* SnGe13Si2 (space group No. 156): r²SCAN lattice constant a 4.021 Å, lattice constant c 26.44 Å, density 5.019 g/cm³, mean distance to the nearest neighbour 2.447 Å
* Sr2PtZn (space group No. 160): optB86b-vdW density of states within about 0.2 eV of the Fermi level 0.566 states/eV per atom
* Sr3NiAs2O9 (space group P-3m1), on the lattice of Sr3NiSb2O9: optB88-vdW net moment 0.14 μB/atom
* Ga6AlAsSb6 (space group No. 160), -1% equibiaxial strain in (0001): PBEsol volume 27.4 Å³/atom
* In2Li2SrP2 (space group No. 166): HSE06 calculated band gap 0.00 eV
* Ti4MoCu3 (space group No. 123): MACE-MPA-0 (machine-learned potential) (remark: without LO-TO splitting) top optical phonon 234 cm-1
* CaSc2O4 (space group No. 62), shear strain of +3.6% between the [100] and [010] directions: r²SCAN energy relative to the unstrained cell 3.735 meV/atom, shear stress 2.793 GPa
* Li10SiP2S12 (space group No. 105): r²SCAN+SOC hole mass (harmonic mean over directions) 2.700 m_e
* Hf2TiS4Se2 (space group No. 8), +1% equibiaxial strain in (001): r²SCAN+D3(BJ) energy relative to the unstrained cell 2.088 meV/atom, mean in-plane stress, positive in tension 1.632 GPa
* La2PdPtGe2N2 (space group P-4m2): PET-OMat-S (machine-learned potential) bulk modulus 121 GPa
* Sc6RuSe2 (space group No. 189): mBEEF energy of formation -0.85 eV/atom
* hexagonal Cr2N, under 16 GPa pressure: SevenNet-l3i5 (machine-learned potential) volume 9.3 Å³/atom; vs experiment: Cr2N (P-31m) at ambient pressure: volume 9.97 Å³/atom (diffraction)
* K2AgCl (space group No. 63), shear strain of +2.25% between the [001] and [100] directions: MACE-MPA-0 (machine-learned potential) energy relative to the unstrained cell 0.360 meV/atom, shear stress 0.146 GPa
* UPdSb2 (space group No. 129): PET-OMat-S (machine-learned potential) volume 23.0 Å³/atom
* Sn3Se2Te4 (space group No. 187): vdW-DF2 calculated band gap 0.00 eV
* HfZr2Si2 (space group No. 156): BLYP (remark: doubtful: it includes the strain energy of another functional's geometry) energy of formation -0.19 eV/atom